First-principles data

Ca1 Pd2 in Fd-3m, #227, lattice fixed to that of CaAl₂ / vdW-DF-C09 / density of states within about 0.2 eV of the Fermi level 0.547 states/eV per atom
TaHfC2 in P-3m1 / SevenNet-0 (machine-learned potential) / formation energy -0.49 eV per atom
Heusler TiNi2Ga in Fm-3m / revTPSS / density of states within about 0.2 eV of the Fermi level 0.817 states/eV per atom / mean Fermi velocity 2.799 10⁵ m/s
AlB2-type ScB₂, external pressure of 6 GPa / PBE (remark: without LO-TO splitting) / highest zone-center phonon 782 cm⁻¹
C1 Si1 Ti1 W1 in Pmm2, #25 / PBEsol / volume 13.0 Å³ per atom
zinc-blende BP in F-43m, at 5 GPa / PET-OMAD-S (machine-learned potential) / shear modulus (Hill average) 138.0 GPa / Young's modulus (Hill average) 329.1 GPa / elastic constant C11 321.4 GPa / elastic constant C12 107.2 GPa / elastic constant C44 163.4 GPa / Poisson's ratio (Hill average) 0.193; vs experiment: BP (F-43m) at ambient pressure: shear modulus 157 GPa (polycrystal, derived from nanoindentation modulus and X-ray bulk modulus), Young's modulus 362 GPa (polycrystal, nanoindentation), C11 315 GPa (293 K), C44 190 GPa (single crystal, picosecond interferometry at room temperature), Poisson's ratio 0.19; BP (zincblende, F-43m) at ambient pressure: C12 100 GPa (298 K, Brillouin scattering)
K1 N3 in R-3m, #166 / PBEsol (remark: without LO-TO splitting) / highest zone-center phonon 2205 cm⁻¹; vs experiment: K1 N3 (I4/mcm): highest zone-centre phonon 2030 cm⁻¹ (powder, IR spectroscopy)
RhCoNiAl3 in P4mm / PBEsol / Drude plasma energy (along c) 4.067 eV / resistivity times mean free path, ρλ (mean over directions) 12.36 10⁻¹⁶ Ω m² / resistivity times mean free path, ρλ (in the basal plane) 11.52 10⁻¹⁶ Ω m² / resistivity times mean free path, ρλ (along c) 14.47 10⁻¹⁶ Ω m² / Poisson's ratio (Hill average) 0.285 / longitudinal speed of sound in a polycrystal 6.772 km/s
C2 Ca1 in I4/mmm, #139, +2.4% (100) biaxial strain / PET-OMAD-S (machine-learned potential) / volume 16.0 Å³ per atom; vs experiment: unstrained C2 Ca1 (P-1): volume 16.32 Å³/atom (diffraction)
NaCl-type SrSe / rSCAN / volume 30.9 Å³ per atom; vs experiment: volume 30.23 Å³/atom (diffraction)
Cu in Fm-3m, #225, uniaxially strained by +3% along [111] / r2SCAN / volume 11.6 Å³ per atom; vs experiment: unstrained Cu (Fm-3m): volume 11.83 Å³/atom (diffraction)
Be2C in Fm-3m, +3% biaxial strain in the (001) plane / PBEsol / volume 7.1 Å³ per atom; vs experiment: unstrained Be2C (Fm-3m): volume 6.77 Å³/atom (diffraction)